With r2SCAN, we obtain for Fe13 Ge3 (No. 221) a volume of 12.0 Å³ per atom.

Calculations on In1 Pt1 Tm1 (No. 189) with r2SCAN yield a volume of 21.0 Å³ per atom.

In experiments on WC (P-6m2), the volume is 10.38 Å³/atom (300 K, diffraction). With PBE, we obtain for tungsten monocarbide (No. 225) (NM calculation) a volume of 10.5 Å³ per atom.

With r2SCAN+rVV10, we obtain for As2 Ra3 S8 (No. 14) a volume of 28.1 Å³ per atom.

Experimentally, Cu2 O2 Pb1 (C2/c) has a volume of 15.08 Å³/atom (diffraction). Calculations on Cu2 O2 Pb1 (No. 14) with r2SCAN yield a volume of 15.0 Å³ per atom.

Calculations on NaMg3InTe5 (C2221) with r2SCAN+rVV10 yield a volume of 34.9 Å³ per atom.

Calculations on Ac1 Br7 Sn2 (No. 9) with r2SCAN+rVV10 yield a volume of 32.0 Å³ per atom.

Calculations on B1 Ga1 S3 (No. 9) with r2SCAN yield a volume of 17.6 Å³ per atom.

With r2SCAN, we obtain for Au1 Cu1 Fe2 Te4 (No. 121) a volume of 26.8 Å³ per atom.

In experiments on Bi (R-3m), the volume is 34.99 Å³/atom (4 K, diffraction). With r2SCAN+rVV10, we obtain for rhombohedral elemental bismuth (No. 166) a volume of 35.5 Å³ per atom.

Calculations on VRu2As (Fm-3m) with PBE yield a volume of 14.0 Å³ per atom.

With r2SCAN, we obtain for ThAuIn (F-43m) a volume of 27.3 Å³ per atom.

With r2SCAN+rVV10, we obtain for Ca1 Cl6 Hf1 (No. 149) a volume of 28.4 Å³ per atom.

Calculations on Cl6 Cs2 Mn1 Rb1 (No. 87) with r2SCAN+rVV10 yield a volume of 31.5 Å³ per atom.

With PBE, we obtain for Cs1 Lu1 Se2 (No. 194) a volume of 31.7 Å³ per atom.

Calculations on Cs4GeSi3 (Cc) with r2SCAN yield a volume of 40.1 Å³ per atom.

Calculations on Mn3Fe2Ta2O12 (P1) with r2SCAN yield a volume of 11.2 Å³ per atom.

Calculations on Ni1 P4 Pd1 (No. 14) with r2SCAN yield a volume of 15.9 Å³ per atom.

Measurements on MoCl3 (C2/c) find a volume of 22.32 Å³/atom (diffraction). Calculations on molybdenum(III) chloride (No. 59) with r2SCAN+rVV10 yield a volume of 24.4 Å³ per atom.

With r2SCAN+U, we obtain for F9 K2 Ni2 (No. 156) a volume of 14.1 Å³ per atom.

Calculations on CaPtSc2O5 (Cmcm) with r2SCAN yield a volume of 12.7 Å³ per atom.

With r2SCAN, we obtain for MoSi2-type FeAl2 (No. 139) a volume of 12.7 Å³ per atom.

Calculations on Na2H(OH) (Pmn21) with PBE yield a volume of 14.6 Å³ per atom.

In the lab, Ir2 Si2 U1 (P4/nmm) shows a volume of 16.25 Å³/atom (diffraction). With r2SCAN, we obtain for Ir2 Si2 U1 (No. 139) a volume of 16.5 Å³ per atom.